At the LDA level, hexagonal ordered La2In0.5Ga0.5N [P-6m2, hexagonal] shows a theoretical band gap of 0.00 eV. According to TM, orthorhombic Al2CoCu2Nb [Pmma, orthorhombic] (+2% uniaxial deformation along [010]) has a density of states within about 0.4 eV of the Fermi level of 0.578 states/eV per atom. At the r²SCAN+D3(BJ) level, monoclinic SSe5Zr3 [Cm, monoclinic] shows a mean distance from the Zr site to its 6 nearest neighbours of 2.668 Å. At the PBEsol level, FeZn6 [Fm-3m] shows a volume of 14.0 Å³ per atom. According to PBEsol, Pb2SnCd2Se5 [I4mm] has an energy of formation of -0.46 eV per atom. At the r2SCAN level, orthorhombic ordered Ge0.6Sn0.4Se0.2Te0.8 [Imm2, orthorhombic] (remark: doubtful: the gap is so narrow that the bands may be crossed or inverted) shows a theoretical smallest direct gap of 0.146 eV. According to BEEF-vdW, orthorhombic Ag8Ti5V [Cmmm, orthorhombic] (remark: not the ground state) has a net moment of 0.15 μB per atom. According to mBEEF, LaSO [Cmce] has a theoretical band gap of 2.11 eV. Experimentally, it has an optical gap of 2.56 eV (the onset of absorption within the sulphur pairs, at an unstated temperature, by diffuse reflectance, on a powder). At the B3LYP level, monoclinic ordered In0.25Al0.5Ga0.25P0.75As0.25 [Pm, monoclinic] shows a theoretical smallest direct gap of 2.601 eV. At the GFN1-xTB (tight binding) level, CoPtNi2Si4 [Pm] (+1% uniaxial strain along [100]) (remark: doubtful: it relaxed to a cell whose proportions differ from the given one's by over 8%) shows an energy relative to the unstrained cell of 0.508 meV/atom and a uniaxial stress, positive in tension of 1.191 GPa. According to SevenNet-0+D3(BJ) (machine-learned potential), orthorhombic Li2SnO3 (lithium metastannate) [Cmc21, orthorhombic] (remark: without LO-TO splitting) has a top optical phonon of 669 cm⁻¹. According to r2SCAN, trigonal Ba2InLi6 [P-3m1, trigonal] (+1.5% uniaxial deformation along [0001]) (remark: doubtful: the k-mesh, or the interpolation on it, may be too coarse) has a mean distance to the nearest neighbour of 3.154 Å and a shortest distance from Li to its first shell of neighbours of 3.028 Å. At the rev-vdW-DF2 level, orthorhombic Bi4NiPd3Zr4 [Fmm2, orthorhombic] shows an energy of formation of -0.44 eV per atom. At the r2SCAN level, monoclinic Au2Ca2GaSn3 [Cm, monoclinic] (under 0.5 GPa pressure) shows a lattice constant a of 11.42 Å, a lattice constant b of 4.492 Å, a lattice constant c of 7.359 Å, a density of 7.990 g/cm³, a mean distance to the nearest neighbour of 2.842 Å and a mean distance from the Au site to its 9 nearest neighbours of 3.020 Å. According to LDA, triclinic CH7F5N6O2S [P-1, triclinic] (remark: doubtful) has a mean electron mass of 4.41 electron masses. At the PBEsol level, tetragonal BiSbU [P4/nmm, tetragonal] (biaxially strained by +3.6% in the (001) plane, cell otherwise fixed) shows a density of states within about 0.4 eV of the Fermi level of 2.408 states/eV per atom, a largest spin moment on one atom of 2.114 μB, an energy relative to the unstrained cell of 41.92 meV/atom and a mean in-plane stress, positive in tension of 6.050 GPa. According to rMS-RPBEl, Al4B2P5Sb [P3m1] (remark: doubtful: it includes the strain energy of another functional's geometry) has an energy of formation of -0.18 eV per atom. According to LDA, monoclinic H4Ti [C2/c, monoclinic] (under 2 GPa pressure) has a density of states within about 0.2 eV of the Fermi level of 0.089 states/eV per atom. At the PBEsol+DMFT level, tetragonal MnS (manganese monosulfide) [P42/mnm, tetragonal] (under 10 GPa pressure) shows a largest lasting moment of a d shell in the paramagnet of 3.469 μB and a largest instantaneous moment of a d shell of 3.676 μB. At the r²SCANh level, triclinic C34H42N6NiS4 [P-1, triclinic] (under 0.5 GPa pressure) shows a theoretical band gap of 1.16 eV. At the r2SCAN level, orthorhombic CaIrSn2 [Cmcm, orthorhombic] shows a density of states within about 0.2 eV of the Fermi level of 0.348 states/eV per atom. At the PBEsol level, La3Mg4Y [P4/mmm] shows a bulk modulus of 38 GPa. At the MACE-MPA-0 (machine-learned potential) level, tetragonal Pt5RhRu4 [P4/mmm, tetragonal] shows a lowest optical phonon at the zone centre (negative if imaginary) of 50.58 cm⁻¹. At the AM05 level, tetragonal AgK5O2Pt [P4/mmm, tetragonal] shows a volume of 28.4 Å³ per atom. According to r2SCAN, tetragonal FePt2 [I41/amd, tetragonal] (spin-restricted) has a density of states within about 0.4 eV of the Fermi level of 1.761 states/eV per atom and an energy relative to the ferromagnetic start of 1757 meV per Fe atom. At the SevenNet-l3i5 (machine-learned potential) level, monoclinic C4CrMo2W [Cm, monoclinic] shows a bulk modulus of 352 GPa. At the PBEsol+D3(BJ) level, C16H14IN3O2 [P1] shows a theoretical smallest direct gap of 2.960 eV. At the B1WC level, C8H12S4 [P-1] shows a theoretical smallest direct gap of 2.798 eV. According to LDA, trigonal Hf4S3Se7Sn [P3m1, trigonal] (+0.8% uniaxial deformation along [1-100]) has a theoretical band gap of 0.16 eV. According to OFR2, orthorhombic CoPd2 [Cmcm, orthorhombic] (up-up-down-down magnetic structure) has a theoretical band gap of 0.00 eV. According to PET-OMat-S (machine-learned potential), tetragonal CoFeSiZr [P4222, tetragonal] has an elastic constant C11 of 189.6 GPa, an elastic constant C12 of 195.8 GPa, an elastic constant C13 of 134.2 GPa, an elastic constant C33 of 208.7 GPa and an elastic constant C44 of 64.95 GPa. At the PBEsol+DMFT level, monoclinic CoHf2Si2 [C2/m, monoclinic] shows a largest lasting moment of a d shell in the paramagnet of 0.197 μB, a largest instantaneous moment of a d shell of 1.380 μB and a mass enhancement of the quasiparticles of 1.188.